How well do first-principles methods describe P (P-1)?

Density. Calculations give 2.24 g/cm³ with HSE06+D3. Experiment gives 1.88 g/cm³ (β white, low-temperature phase, actual measurement temperature unclear).

Band gap. Calculations give 3.21 eV with HSE06+D3. In the lab it is 1.9 eV (fibrous red phosphorus).

Volume. Calculations give 22.99 Å³/atom with HSE06+D3. In the lab it is 26.47 Å³/atom (158 K, diffraction).